According to WC, Ba3Cd2Sb4 (C2/m) (-1% uniaxial strain along [010]) has a volume per atom of 33.8 Å3/atom. In the lab, unstrained Ba3Cd2Sb4 (C2/m) shows a volume of 34.31 Å³/atom (120 K, diffraction).
At the EAM (force field) level, TaWCo6 (P-6m2) shows a volume per atom of 12.2 Å3/atom.